DFT results

At the r²SCAN level, Ge2 N4 Sn1 (P21/m, monoclinic) shows an electron band mass of 0.20 m_e.
According to PBE, the (11-20) surface plane of ordered GaP0.5Sb0.5 (P3m1, trigonal) (4.1 Å thick film) has a VBM depth below vacuum of 5.32 eV.
At the PET-OMat-S+D3(BJ) (machine-learned potential) level, a 2D form of ordered In0.5Ga0.5S (P63mc, hexagonal) (3 monolayers) shows a cleavage energy of 0.31 J m-2.
At the PBEsol level, a neutral selenium vacancy (VSe) in Cd5 S2 Se2 Te1 (I-4m2, tetragonal) (simulation box of 30 atoms) shows a theoretical largest energy gap near the Fermi level of 0.781 eV and a theoretical energy gap between occupied and unoccupied states of 0.781 eV.
At the RPBE level, a 2D form of InTe (indium monotelluride) shows a VBM depth below vacuum of 5.28 eV.
At the rev-vdW-DF2 level, Al1 Au1 Nb6 (Pm-3, cubic) (remark: doubtful) shows a density of states N(E) averaged over approximately EF ± 0.4 eV of 1.296 states/eV per atom.
At the PBE level, a 2D form of ordered Mg0.25Cd0.75I2 (remark: doubtful: the cell and its end members may not have kept one structure) shows a mixing enthalpy ΔH_mix with respect to CdI2 and MgI2 in the same 2D structure of 2.326 meV/atom.
At the r²SCAN level, Co4 La1 Ni1 (Cmmm, orthorhombic) (remark: doubtful: it includes the strain energy of another functional's geometry) shows an E_mix (ref. LaNi5 and LaCo5, both P6/mmm) of -26.00 meV/atom.
At the r²SCAN level, the (110) surface of stishovite (SiO2) (P42/mnm) (14.8 Å film) shows an electron affinity of 3.54 eV. As measured, SiO2 (amorphous) has an electron affinity of 0.9 eV (298 K).
At the PBEsol level, the (11-20) surface plane of Pt1 Te1 (R-3m, rhombohedral) (7.9 Å thick film) shows an average nearest-neighbor distance of 2.586 Å, a vertical distance between the film's topmost and bottommost nuclei of 6.160 Å and a separation of the closest pair of atoms of 2.571 Å.
According to MACE-MPA-0 (machine-learned potential), Ga6 N5 P1 (P31m, trigonal) has a mean atomic volume of 13.0 Å³ per atom.
According to PBE, a (001) film of Fe3Ni2 (about 13 Å thick ({100} on the underlying tetragonal axes), with Pt for the outermost Ni) has a total magnetic moment per atom of 1.80 μ_B/atom.
According to HSE06@PBE, the (010) surface of Ta2O5 (Pmmn) (19.5 Å film) has a theoretical minimum vertical band gap of 3.811 eV. In the lab, bulk Ta2O5 (Amm2) shows a band gap of 4.0 eV (powder, diffuse reflectance).
At the r²SCAN level, neutral arsenic on the aluminum site (AsAl) (site 6 of 6) in ordered AlAs0.5Sb0.5 (P3m1, trigonal) (pure-element reservoirs, 48-atom supercell) shows a formation energy of 1.81 eV.
At the PBE level, a neutral lithium vacancy (VLi) (next to 6 Cl) in ordered LiCl0.8Br0.2 (I4/mmm, tetragonal) (simulation box of 50 atoms) (remark: doubtful) shows a total magnetization of the cell of 0.313 μ_B and a highest spin magnetic moment among all atomic sites of 0.030 μ_B.
At the PBE level, Ge1 O8 Si1 Sn2 (Cmm2, orthorhombic) shows a length of lattice vector a of 6.486 Å, a cell parameter along the b axis of 6.502 Å and a lattice constant c of 6.068 Å.
At the PBEsol level, a neutral silver vacancy (VAg) in Ag1 Au2 (P-3m1, trigonal) (silver-rich, 27 atoms/cell) shows a formation energy of 0.93 eV.
At the r2SCAN+D3(BJ) level, 4H-NbSe2 (P-6m2) shows a length of lattice vector a of 3.458 Å, a lattice constant c of 25.24 Å, a calculated density of 6.374 g/cm3, an average nearest-neighbor distance of 2.596 Å and an average layer-to-layer distance of 6.310 Å. As measured, it has a = 3.44, c = 25.24 Å (4Ha) and a density of 6.28 g/cm³ (layered hexagonal).
At the PBE level, silver-site magnesium (MgAg) in Ag1 Cu1 In4 (I422, tetragonal) (25% Mg substitution) shows a density of states N(E) averaged over approximately EF ± 0.4 eV of 0.404 states/eV per atom.
According to PBEsol, the (110) surface plane of rock salt nickel(II) oxide (4.4 Å thick film) (remark: not the ground state) has a surface energy of 1.04 J m-2.
According to PBE, a neutral oxygen vacancy (VO) (next to 1 Ir, 1 Mo and 1 Ru) in Ir1 Mo2 O8 Ru1 (Cmmm, orthorhombic) (simulation box of 24 atoms) has a density of states N(E) averaged over approximately EF ± 0.4 eV of 0.472 states/eV per atom.
According to RPBE+D3, the (11-20) surface of wurtzite GaP (P63mc) (11.5 Å film) has an electron affinity of 3.76 eV. When GaP (cubic, F-43m) is measured, the electron affinity is 3.8 eV.
According to PBEsol, ThCr2Si2-type SrCo2P2 has a total magnetic moment per atom of 0.12 μ_B/atom.
According to HSE06, the (010) surface plane of ordered Ta0.5Nb0.5P (Imm2, orthorhombic) (8.3 Å thick film) has a theoretical Eg of 0.00 eV.
According to PBE, Cu1 Ga1 S1 Se1 (Cc, monoclinic) has a formation energy from the elements of -0.52 eV per atom.
At the PBEsol level, the (110) surface of WGeSi (I4mm) (9.2 Å film) shows a work function of 4.44 eV.
At the PET-OMat-S+D3(BJ) (machine-learned potential) level, a 2D form of Bi1 Sb1 Se1 Te2 (R3m, rhombohedral) (1-layer) shows a cleavage energy of 0.39 J m-2.
According to PBEsol, PdNiGeSi (Pmc21) has a length of lattice vector a of 3.433 Å, a cell parameter along the b axis of 5.914 Å, a lattice constant c of 5.440 Å, a calculated density of 7.993 g/cm3, an average nearest-neighbor distance of 2.358 Å and a separation of the closest pair of atoms of 2.314 Å.
At the PBEsol level, F8 Mg3 Ni1 (P2/m, monoclinic) shows a length of lattice vector a of 4.641 Å, a cell parameter along the b axis of 3.068 Å and a lattice constant c of 9.276 Å.
At the LDA level, Cd1 Mg1 O4 Zn2 (Amm2, orthorhombic) shows a mean atomic volume of 13.1 Å³ per atom.
According to PBEsol, the (110) surface plane of sphalerite-type cadmium telluride (6.9 Å thick film) has a surface energy of 0.30 J m-2.
At the PBE level, the (010) surface plane of O4 V1 W1 (Cmmm, orthorhombic) (10.3 Å thick film) shows a total magnetic moment per atom of 0.37 μ_B/atom.